Computed values

Experiment gives Fe2 O5 Sr2 (Ima2) a volume of 13.57 Å³/atom (diffraction). According to DFT-PBEsol, Fe2 O5 Sr2 in Ima2, No. 46 (spin-restricted) has a mean atomic volume of 12.2 Å³ per atom.
According to DFT (LDA), Cu2InGaO4 in Pmma (+3% uniaxial strain along [001]) (remark: doubtful: the gap is so narrow that the bands may be crossed or inverted) has a theoretical band gap Eg of 0.11 eV.
According to DFT-PBE, a sheet of PbS has an electron affinity χ of 2.82 eV.
At the MACE-MPA-0+D3(BJ) (machine-learned potential) level, Ga2AlN3 in P3m1 (+1.5% biaxial strain in the (0001) plane) shows an E_strained − E_unstrained of 6.297 meV atom⁻¹ and a direction-averaged in-plane stress σip (positive for tension) of 5.927 GPa.
According to PET-MAD-S 1.6 (machine-learned potential), C1 N1 Ti2 in P4/mmm, No. 123 (-1.6% axial strain in the [100] direction) has an E_strained − E_unstrained of 3.162 meV atom⁻¹ and an axial stress under uniaxial loading (tensile positive) of -6.481 GPa.
According to DFT-PBE, CsNaHI in P4mm (remark: doubtful) has a reciprocal of the direction-averaged inverse hole effective mass of 2.074 m_e.
At the DFT-PBEsol level, Cs2 Ge1 I6 Sn1 in P4/m, No. 83 (-2% axial strain in the [100] direction) shows a mean atomic volume of 42.6 Å³ per atom.
According to DFT-PBEsol, BaZrO2Se in P4/mmm has a modulus of rigidity (Hill average) of 62.25 GPa, a VRH Young's modulus of 156.7 GPa, an elastic stiffness c11 of 245.9 GPa, an elastic stiffness c12 of 119.8 GPa and an elastic stiffness c13 of 27.34 GPa.
At the MACE-MPA-0 (machine-learned potential) level, Cd1 Mg1 Se4 Zn2 in Cm, No. 8 shows a lowest ω_opt(Γ) (< 0 if imaginary) of 38.85 cm^-1.
Measurements on CoFe (Pm-3m) at ambient pressure find a volume of 11.66 Å³/atom (diffraction). According to EAM (force field), B2 CoFe (under 10 GPa pressure) has a mean atomic volume of 10.8 Å³ per atom.
According to PBE+D3(BJ), Ag1 Ga1 S1 Se1 in P3m1, No. 156 has a mean density of states in a window of roughly ±0.2 eV centred on EF of 0.397 states/eV per atom.
At the DFT-PBE level, Co1 Ir1 in P6₃/mmc, No. 194 (+1.2% (0001) biaxial strain) (remark: not the ground state) shows a mean density of states in a window of roughly ±0.2 eV centred on EF of 1.438 states/eV per atom, a mean Fermi velocity ⟨vF⟩ of 3.054 10⁵ m/s, a spin polarisation in the vicinity of the Fermi level of -16.91 %, a largest local magnetic moment (spin contribution) of 1.565 μ_B, an E_strained − E_unstrained of 7.005 meV atom⁻¹ and a direction-averaged in-plane stress σip (positive for tension) of 7.043 GPa.